DFT results

Within r2SCAN+rVV10, PbSiBi2 in R3m, no. 160 is found to have a density of states within about 0.2 eV of the Fermi energy of 0.482 states/eV per atom and a mean carrier speed at the Fermi energy of 6.552 10⁵ m/s. Within WC, wurtzite aluminium antimonide (remark: without LO-TO splitting) is found to have an ω_max(Γ) of 323 cm-1. In the lab, AlSb (F-43m) shows a highest zone-centre phonon of 319 cm⁻¹ (infrared reststrahlen reflectivity). Within HSE06@PBE, ZnTe (zinc telluride) in P6_422, no. 181 is found to have a calculated bandgap energy of 1.27 eV. When ZnTe (F-43m) is measured, the band gap is 2.39 eV (2 K). MoCoAl10 in R-3 was studied in PET-OMat-S (machine-learned potential) (remark: without LO-TO splitting), where its ω_max(Γ) equals 407 cm-1. Ba2SrPbO in P4/mmm was studied in PET-MAD-S 1.6 (machine-learned potential), where its lowest optical phonon frequency at Γ (imaginary shown as negative) equals 53.82 cm-1. Within r2SCAN, Ga3P2As in P3m1, no. 156 is found to have an εs of 12.0. SrFe4Sb12 in Im-3 was studied in RPBE (remark: doubtful), where its density of states within about 0.4 eV of the Fermi energy equals 0.505 states/eV per atom and its electron spin polarization in an energy window around EF equals -72.32 %. Within PBE, fluorite-type cobalt disilicide (at 15 gigapascals) is found to have a calculated bandgap energy of 0.00 eV. Within r2SCANh, CaTiO3 (calcium titanium trioxide) in Cmcm, no. 63 is found to have a calculated bandgap energy of 3.37 eV. Experimentally, CaTiO3 (perovskite, Pnma) has a band gap of 3.5 eV (approximate). Within PBEsol, ReMnAl2Pb2 in P-4m2 is found to have a density of states within about 0.2 eV of the Fermi energy of 0.374 states/eV per atom, an electron spin polarization in an energy window around EF of -32.56 % and a maximum local spin moment of 2.792 μ_B. Within r2SCAN, SnSi5C6 in Cm, no. 8 ((001) plane strained biaxially by +1.2%) (remark: doubtful) is found to have an electron band mass of 0.30 m₀. YScO3 (yttrium orthoscandate) in P2/m, no. 10 (+1% biaxial strain in (001), no Poisson relaxation) was studied in PBE, where its direction-averaged hole mass mh (harmonic mean) equals 0.928 m₀, its energy difference ΔE with respect to the unstrained lattice equals 2.056 meV/atom and its avg. in-plane stress (+ = tension) equals 2.881 GPa. Within r2SCAN, TiTaO4 in P-42_1m, no. 113 ((001) plane strained biaxially by -1.5%) is found to have an out-of-plane strain normal to (001) of 1.476 %. Within rSCAN, an atomically thin sheet of MnPS3 (manganese thiophosphate) (remark: not the ground state) is found to have a maximum local spin moment of 4.244 μ_B. WSiC2 in P3m1, no. 156 ((0001) plane strained biaxially by +2.25%) was studied in LDA (VWN), where its density of states within about 0.2 eV of the Fermi energy equals 0.251 states/eV per atom and its mean carrier speed at the Fermi energy equals 4.605 10⁵ m/s. La4InSnGe4 in P4/m, no. 83 was studied in r2SCAN, where its E_f equals -0.87 eV per atom. K3Na3Bi2 in P-6m2, no. 187 was studied in HSE06+D4, where its calculated bandgap energy equals 0.34 eV. Within PBEsol, LaTaO4 (lanthanum orthotantalate) in P-4m2, no. 115 (at the lattice parameters of LuTaO4) is found to have a lowest optical phonon frequency at Γ (imaginary shown as negative) of -117.8 cm-1. Within HSE06@PBE, K2PtC2 in P-3m1 (+5.4% shear strain between [11-20] and [1-100]) is found to have a calculated bandgap energy of 1.61 eV. Within PBE, Mg3Zn4S2Se5 in R3m, no. 160 (shear strain of +3.38% between the [1-100] and [0001] directions) is found to have a direction-averaged hole mass mh (harmonic mean) of 0.396 m₀, an energy difference ΔE with respect to the unstrained lattice of 1.613 meV/atom and a shear stress τ of 0.643 GPa. Within MACE-MPA-0 (machine-learned potential), BiVO2Se2 in Cmmm (remark: without LO-TO splitting) is found to have an ω_max(Γ) of 604 cm-1. Sc3In2N5 in I4/mmm, no. 139 was studied in r2SCAN, where its direction-averaged hole mass mh (harmonic mean) equals 0.544 m₀. PbTiO2S in P4mm, no. 99 (at 10 gigapascals) was studied in HSE06, where its calculated direct band gap equals 1.918 eV. Within HSE06@PBE, an atomically thin sheet of ZrPtS4 (-2% in-plane uniaxial strain perpendicular to the shortest lattice vector) is found to have a calculated bandgap energy of 1.36 eV.